First-principles data

PBE+D3(BJ) gives V2SSe3 [P3m1] (-2% biaxial strain in the (0001) plane) a volume of 18.0 Å³/atom.
r²SCAN predicts that L12 Pt3Ga [#221] has a volume of 15.0 Å³/atom. In experiments on Pt3Ga (P4/mbm), the volume is 14.76 Å³/atom (diffraction).
MACE-MPA-0 (machine-learned potential) predicts that Ru2Co4NiPt [#10] has a volume of 12.5 Å³/atom.
GGA-PBE gives AlGa [Pnma] a volume of 18.6 Å³/atom.
MACE-MPA-0 (machine-learned potential) gives InGaO3 [C2/m] a volume of 12.0 Å³/atom. Measurements on InGaO3 (P63/mmc) find a volume of 11.42 Å³/atom (diffraction).
MACE-MPA-0 (machine-learned potential) predicts that AuInS2 [#156] has a volume of 25.7 Å³/atom.
PW91 predicts that wurtzite InN [P63mc] (-0.5% biaxial strain in the (11-20) plane) has a volume of 16.3 Å³/atom. Experimentally, unstrained InN (P63mc) has a volume of 15.39 Å³/atom (diffraction).
GGA-PBE predicts that Pb3ZrTi2O9 [#25] (-1% biaxial strain in the (001) plane) (remark: doubtful: it relaxed to a cell whose proportions differ from the given one's by over 8%) has a volume of 14.5 Å³/atom.
GGA-PBEsol predicts that Ru3Al [Fm-3m] (at 12 GPa) has a volume of 13.0 Å³/atom.
r²SCAN gives GeSb2S4 [#119] a volume of 23.1 Å³/atom.
Tersoff (force field) predicts that diamond (C) (at 6 GPa) has a volume of 5.6 Å³/atom. Experimentally, C (Fd-3m) at ambient pressure has a volume of 5.67 Å³/atom (303 K, diffraction).
PET-OMat-S (machine-learned potential) predicts that Fe2Co4PbSi [#166] (-1% biaxial strain in the (0001) plane) has a volume of 12.6 Å³/atom.
PET-OMat-S (machine-learned potential) predicts that KSe4Cl [#216] (at 4.5 GPa) has a volume of 34.9 Å³/atom.
GGA-PBEsol gives In2Ga3AlN6 [#8] (-0.75% biaxial strain in the (100) plane) a volume of 12.4 Å³/atom.
GGA-PBEsol gives TaNbCo4 [#187] (-1% biaxial strain in the (0001) plane) a volume of 12.0 Å³/atom.
SevenNet-0 (machine-learned potential) predicts that ScInN2 [#123] has a volume of 12.3 Å³/atom.
GGA-PBEsol predicts that Co3Ni3Sn4S4 [#8] (-1.6% biaxial strain in the (001) plane) has a volume of 15.1 Å³/atom.
GGA-PBE predicts that D03 LaMg3 has a volume of 26.4 Å³/atom. Experiment gives LaMg3 (Fm-3m) a volume of 26.16 Å³/atom (diffraction).
GGA-PBE gives LiInBiCl [#187] a volume of 34.2 Å³/atom.
r²SCAN gives WMo3N4 [P63mc] (+2% biaxial strain in the (0001) plane) a volume of 10.3 Å³/atom.
PET-MAD-S 1.6 (machine-learned potential) gives Ag3As [#25] (+2% biaxial strain in the (001) plane) a volume of 18.0 Å³/atom.
rev-vdW-DF2 gives ZnCdGeO3 [P4mm] a volume of 14.7 Å³/atom.
MEAM (force field) predicts that Ni3Al4 [R-3m] has a volume of 13.6 Å³/atom.
GGA-PBEsol gives Ge a volume of 22.8 Å³/atom. When it is measured, the volume is 22.64 Å³/atom (298 K, diffraction).
SevenNet-l3i5+D3(BJ) (machine-learned potential) predicts that In2GaAlO6 [#146] has a volume of 10.8 Å³/atom.
optB88-vdW gives hexagonal Ge2Sb2Te5 [P-3m1] (-2% uniaxial strain along [11-20]) a volume of 31.6 Å³/atom.
GGA-PBE predicts that HfV5CN5 [#156] (-1.2% biaxial strain in the (0001) plane) has a volume of 9.3 Å³/atom.
GGA-PBEsol predicts that fcc Ti has a volume of 16.6 Å³/atom. In experiments on Ti (P63/mmc), the volume is 17.64 Å³/atom (diffraction).
PET-MAD-S 1.6 (machine-learned potential) predicts that Zr2CN [#166] (+1% biaxial strain in the (0001) plane) has a volume of 12.8 Å³/atom.
AM05 gives SiC [#166] (+1.6% uniaxial strain along [11-20]) a volume of 11.2 Å³/atom. In experiments on unstrained SiC (R3m), the volume is 10.35 Å³/atom (diffraction).
CHGNet 0.3.0 (machine-learned potential) gives cubic CsGeBr3 [#221] a volume of 35.1 Å³/atom.
PBE+D3(BJ) predicts that gray selenium (Se) (+1.6% biaxial strain in the (0001) plane) has a volume of 25.0 Å³/atom. Experiment gives unstrained Se (P3221) a volume of 27.10 Å³/atom (diffraction).